DFT results

antiperovskite Sc3BPb by GGA-PBEsol -> V/N 19.8 Å³ per atom; vs experiment: volume = 19.75 Å³/atom (diffraction)
Ba3ZrTi2O9 [Cmm2], pressurized to 7.5 GPa by rigid-ion Morse (force field) (remark: doubtful) -> V/N 12.9 Å³ per atom
Mg2HfZrO6 [Fm-3m] by MACE-MPA-0 (machine-learned potential) -> V/N 13.7 Å³ per atom
Hf5Nb3N8 [P2/m], -1% uniaxial strain along [100] by PET-OMAD-S (machine-learned potential) -> V/N 11.0 Å³ per atom